DFT results

| crystal | symmetry | system | theory | remark | result | expt. |
|---|---|---|---|---|---|---|
| In$_2$Sn$_5$ | Immm | (100) facet, 8.5 Å thick | GGA-PBEsol | - | E$_{vac}$ − E$_F$ 4.1 eV | - |
| InGa$_5$Al$_2$Sb$_8$ | P1 | neutral vacant antimony site (Va$_{Sb}$) (site 1 of 8), 32-atom host supercell, chemical potentials taken from the elemental phases | r²SCAN | - | E$_f$ 3.1 eV | - |
| PtTe$_2$ | P-3m1 | - | GGA-PBEsol | - | volume 24 Å^3/atom | volume = 24.43 Å³/atom (diffraction) |
| Ta$_4$GaTe$_2$Se$_2$S$_4$ | Imm2 | - | LDA | - | volume 22 Å^3/atom | - |
| BaLu$_2$O$_4$ | Fd-3m | hafnium-on-lutetium substitution (Hf$_{Lu}$), 12.5% Hf doping | HSE | - | calculated max. energy gap near E$_F$ 4.227 eV; calculated E$_{LUMO}$ − E$_{HOMO}$ 0.000 eV | - |
| SrCu$_2$O$_3$ | Pmmn | - | vdW-DF2 | doubtful: it includes the strain energy of another functional's geometry | ΔE$_f$ -1.6 eV atom⁻¹ | - |
| Ga$_2$Al$_4$N$_3$P$_3$ | P3m1 | neutral vacant nitrogen site (Va$_{N}$) (site 1 of 3), 48-atom host supercell, chemical potentials taken from the elemental phases | r2SCAN+D3(BJ) | - | E$_f$ 4.4 eV | - |
| β-GaTe | - | rhodium-on-tellurium substitution (Rh$_{Te}$), 1 of 16 replaced | HSE06+D3(BJ) | doubtful: it includes the strain energy of another functional's geometry | substitutional energy 2.3 eV | - |
| Sr$_8$Sn$_6$SiGe | Fmm2 | - | MACE-MPA-0 (machine-learned potential) | - | modulus of rigidity (Hill average) 21.24 GPa; Young's modulus (Voigt–Reuss–Hill average) 52.90 GPa; highest Γ-point phonon frequency of the simulation cell 203.3 1/cm; Sr$_4$Sn$_3$Si–Sr$_4$Sn$_3$Ge mixing energy (Pmm2 endmembers as reference) -0.883 meV per atom; ν$_{VRH}$ 0.245; longitudinal sound velocity v$_l$ (polycrystalline) 3.657 km/s | - |
| vacancy-ordered double perovskite Cs2TeCl6 | Fm-3m | (111) surface, 12.0 Å film | PBE0@PBE | - | ionization potential (IP) 6.9 eV | - |
| Ga$_{12}$Al$_6$O$_2$N$_{13}$As$_3$ | P31m | intermediate pair | GGA-PBEsol | doubtful: the cells may differ in a second way, such as a distortion that only some of them made, so their differences needn't come from the stated change | pair association energy (negative favors association) -2.011 eV | - |
| SrAgCrSe$_3$ | P2$_1$/m | bromine-on-selenium substitution (Br$_{Se}$) (next to 3 Ag and 1 Cr), 16.7% Br doping | TASK | - | total spin moment m$_s$ of the cell 7 μ_B; largest single-site spin moment (m$_{max}$) 3.791 μ_B | - |
| Ni3C | P6322 | Cu substituting for Ni, 1 in 18 | HSE | - | N(E) within ~0.4 eV of E$_F$ 0.375 states/eV per atom | - |
| Ca$_2$MgAsSb | Cmc2$_1$ | (100) facet, 6.6 Å thick | r²SCAN | - | ionization potential (IP) 3.9 eV | - |
| HfPd4Zn5 | P4/mmm | (110) surface, 8.7 Å film | r2SCAN+SOC | doubtful: it includes the strain energy of another functional's geometry | surface energy σ 1.4 J/m² | - |
| RuCuAl$_3$ | I4mm | (110) facet, 4.4 Å thick | r²SCAN | - | E$_{vac}$ − E$_F$ 4.6 eV | - |
| V$_4$AlC$_2$P | P-6m2 | - | HSE | doubtful: it includes the strain energy of another functional's geometry | ΔE$_f$ -0.8 eV atom⁻¹ | - |
| Ge3Bi2S6 | Cm | Cl substituting for S (site 3 of 6), 1 in 18 | HSE | doubtful: it includes the strain energy of another functional's geometry | substitutional energy -0.2 eV | - |
| Na$_2$TaVSe$_4$ | P-6m2 | (11-20) facet, 3.5 Å thick | r2SCAN+D3(BJ)-ATM | - | largest single-site spin moment (m$_{max}$) 1.992 μ_B | - |
| Ca$_3$PClIBr | Pmmm | - | r²SCAN | - | m$_e$* 0.38 m_e | - |
| melilite-type Sr$_2$CuSi$_2$O$_7$ | - | nitrogen-on-oxygen substitution (N$_{O}$) (site 1 of 3), 7.14% N doping | HSE | - | calculated max. energy gap near E$_F$ 2.082 eV; calculated E$_{LUMO}$ − E$_{HOMO}$ 2.082 eV; total spin moment m$_s$ of the cell 3 μ_B; largest single-site spin moment (m$_{max}$) 0.791 μ_B | - |
| BiRu$_3$O$_6$ | R3 | neutral hydrogen interstitial (H$_{i}$), 30-atom host supercell, chemical potentials taken from the elemental phases | GGA-PBEsol | - | E$_f$ 0.2 eV | - |
| NiAgCu3 | R3m | (11-20) surface, 5.2 Å film | r²SCAN | - | surface energy σ 1.5 J/m² | - |
| Sr$_2$CaIn$_2$As$_4$ | P-1 | neutral vacant calcium site (Va$_{Ca}$), 36-atom host supercell, chemical potentials taken from the elemental phases | MACE-MPA-0+D3(BJ) (machine-learned potential) | doubtful: the cell's symmetry or starting geometry may have kept it from a lower structure | E$_f$ 2.4 eV | - |